Computed values

Q: What does HSE give for Pd₅Co (Amm2, No. 38)?
A: The calculated energy gap is 0.00 eV.

Task: estimate the r²SCAN0 result for Sc₃Ga₂N₅ (C2/m, No. 12) (+3% biaxial strain in the (010) plane).
Answer: calculated energy gap 3.29 eV

Q: What does GGA-PBEsol give for MgGa2S4 (R3m)?
A: The calculated energy gap is 0.68 eV.

Q: What does HLE17 give for Y₄Ba₃O₉ (R3, No. 146)?
A: The calculated energy gap is 4.82 eV.
Measurements on Y4Ba3O9 (R3) find a band gap of 5.59 eV (powder, diffuse reflectance).

Q: What does HSE06+D3 give for C₄Br₂F₆Te (C2/c, No. 15) (at 6 GPa)?
A: The calculated energy gap is 3.21 eV.

Q: What does SOGGA give for SnCoIrMn (F4̄3m, No. 216)?
A: The calculated energy gap is 0.00 eV.

Task: estimate the r²SCANh result for silicon tetrafluoride (SiF₄) (C2/c, No. 15) (on the lattice of GeF4).
Answer: calculated energy gap 10.01 eV

Q: What does PBEsol+D3 give for GaLaN₂ (P3₁21, No. 152) (-3.6% uniaxial strain along [0001])?
A: The calculated energy gap is 2.75 eV.

Q: What does HSE give for Sr₅N₂Se₂ (C2/m, No. 12) (at 2 GPa)?
A: The calculated energy gap is 1.60 eV.

Task: estimate the GGA-PBEsol result for Zn2Cd2SSe2Te (Amm2).
Answer: calculated energy gap 0.33 eV

Task: estimate the HSE result for C15 W₂Hf.
Answer: calculated energy gap 0.00 eV

Task: estimate the LDA result for C₅FeO₅ (C2/c, No. 15).
Answer: calculated energy gap 3.60 eV